Simulation summary

PBEsol predicts that the (111) surface plane of antifluorite Li2Se (6.9 Å film) has an ionization energy of 4.69 eV.
PBE predicts that the (100) surface plane of TiVO4 [No. 65] (12.9 Å film) (remark: doubtful: it includes the strain energy of another functional's geometry) has a surface energy of 0.21 J/m2.
r2SCAN predicts that a neutral Ti vacancy (V_Ti) in ZrTiNO [No. 160] (28-atom cell, from the pure elements) has a defect formation energy of 0.69 eV.
PBE gives NbC [No. 216] a lattice constant a of 4.837 Å.
In the lab, AgTlTe (Pnma) shows a formation enthalpy of -64 kJ/mol (at 298 K, by electromotive force measurements). MACE-MPA-0 (machine-learned potential) gives AgTlTe [No. 62] an energy of formation of -0.24 eV/atom.
PET-OMat-S (machine-learned potential) gives the (001) surface plane of FeRu [No. 227] (5.5 Å film) (remark: not the ground state) a surface energy of 2.56 J/m2.
PBEsol gives Al replacing Sn (Al_Sn) in SnS2 [No. 227] (12.5% Al) (remark: doubtful) a net spin moment of the cell of 0.488 μB and a largest spin moment on one atom of 0.027 μB.
PBEsol gives the (100) surface plane of In2AlNSb2 [No. 119] (4.1 Å film) a work function of 4.48 eV.
PBEsol predicts that ordered TiTa0.5Nb0.5MoSi6 [No. 5] has a mean distance from Nb to its 10 nearest neighbours of 2.662 Å and a mean distance from Ta to its 10 nearest neighbours of 2.665 Å.
LAK gives Mg2AsCl [No. 156] (under -1.2% of biaxial strain in the (0001) plane (on the ordered crystal's own axes)) a calculated widest gap near the Fermi level of 1.926 eV and a calculated gap between filled and empty levels of 1.926 eV.
LDA gives a neutral Ga vacancy in GaP [R-3m] (28-atom cell, Ga-rich) a defect formation energy of 3.03 eV.
LDA predicts that a 2D form of TiSn2S6 [No. 12] (2 layers) has an electron affinity of 6.18 eV.
r2SCAN predicts that the (11-20) surface of Al2PAs [R3m] (7.9 Å film) has an electron affinity of 4.29 eV.
Measurements on AlSb (F-43m) find a formation enthalpy of -12.034 kcal/mol (298 K). SevenNet-l3i5+D3(BJ) (machine-learned potential) predicts that zinc-blende AlSb has an energy of formation of -0.09 eV/atom.
PBEsol predicts that the (11-20) surface plane of CoPtCu [No. 156] (5.3 Å film) has a density of states within about 0.2 eV of the Fermi level of 1.050 states/eV per atom, a spin polarisation near the Fermi level of -62.07 % and a largest spin moment on one atom of 1.981 μB.
PBEsol gives the (11-20) surface plane of NiAs-type FeTe (6.0 Å film) a net moment of 0.99 μB/atom.
PBE+D4 predicts that a (110)-cut slab of InAs (about 9 Å thick, with N for the outermost As) has an ionization energy of 4.78 eV.
PBEsol predicts that the (10-10) surface plane of 4H-SiC (5.3 Å film, hydrogen-capped) has an ionization energy of 5.08 eV.
PBE+D4 predicts that the (11-20) surface plane of hexagonal CsMgCl3 (14.9 Å film) has an electron affinity of 2.08 eV.
r2SCAN predicts that Hf replacing Sc (Hf_Sc) in B2 ScAl (1 in 16) has a lattice constant a of 3.368 Å, a mean distance from the doped site to its 8 nearest neighbours of 2.910 Å and a change in volume per atom of -0.334 %.
PBEsol gives the (11-20) surface plane of AgBiS2 [No. 166] (8.0 Å film) an ionization energy of 4.72 eV.
When Cr (bcc, Im-3m) is measured, the mean surface energy is 2.2 J/m². LDA gives the (001) surface plane of α-Cr (12.7 Å film) (remark: doubtful: it includes the strain energy of another functional's geometry) a surface energy of 4.13 J/m2.
HSE06 gives the (110) surface plane of LiBiI4 [No. 74] (6.3 Å film) an electron affinity of 3.90 eV.
WC predicts that the (110) surface plane of fcc Ca (17.4 Å film) has a density of states within about 0.2 eV of the Fermi level of 1.368 states/eV per atom.